crystal & symmetry & system & functional & remark & result & measured \\
\hline
Y$_2$In$_3$BAs$_6$ & Cm, monoclinic & - & PET-OMat-S (machine-learned potential) & - & enthalpy of formation -0.33 eV/atom & - \\
2H-WTe$_2$ & - & - & r2SCAN+rVV10 & - & computed VBM–CBM gap 0.98 eV & WTe2 (1T' monolayer, Pmn21): band gap = 0.06 eV (monolayer, film, ARPES) \\
wurtzite CdTe & - & uniaxially strained by -0.5% along [0001] & PBE & - & average lateral strain 0.139 % & - \\
NaAlTe$_2$ & I4/mcm, tetragonal & uniaxially strained by +4.5% along [100] & SCAN & - & computed E$_g$ (direct) 1.800 eV & - \\
In$_2$GaScAs$_4$ & P3m1, trigonal & - & PBEsol & doubtful: the gap is so narrow that the bands may be inverted & hole effective mass (harmonic mean over directions) 0.093 m_0 & - \\
ordered Ge$_{0.9}$Si$_{0.1}$ & I$\bar{4}$m2, tetragonal & shear strain of +2.25% between the [100] and [001] directions & PBEsol & - & lowest zone-center optical phonon frequency (negative if imaginary) 60.90 cm^-1 & - \\
FeCl$_3$ & - & 2D sheet & LDA+U & - & VBM depth below vacuum 7.71 eV & - \\
HfSn2GeO8 & Cm & - & PBE & - & mean Sn-site bond distance (CN = 6) 2.083 Å & - \\
ordered LuGa$_{0.5}$Al$_{0.5}$O$_3$ & Cm, monoclinic & - & PBE & - & effective mass of electrons 0.35 m_0 & - \\
brookite (TiO$_2$) & - & -3% [001] uniaxial strain, lateral dimensions fixed & GFN1-xTB (tight binding) & doubtful & effective mass of electrons 2.71 m_0 & unstrained TiO2 (anatase, I41/amd): electron mass = 1 m_e (single crystal) \\
Al2InGaO6 & R3 & - & MACE-MPA-0+D3(BJ) (machine-learned potential) & - & C$_{44}$ 93.72 GPa; ν (Hill average) 0.290; v$_L$ (polycrystal) 7.787 km s⁻¹; transverse elastic wave velocity in the polycrystal 4.234 km s⁻¹; elastic Debye temperature θ$_D$ 655.6 K & - \\
NiFe & R$\bar{3}$m, rhombohedral & uniaxially strained by -1% along [0001] & MACE-MPA-0 (machine-learned potential) & - & energy relative to the unstrained structure 1.101 meV/atom; uniaxial stress σ (positive in tension) -3.097 GPa & - \\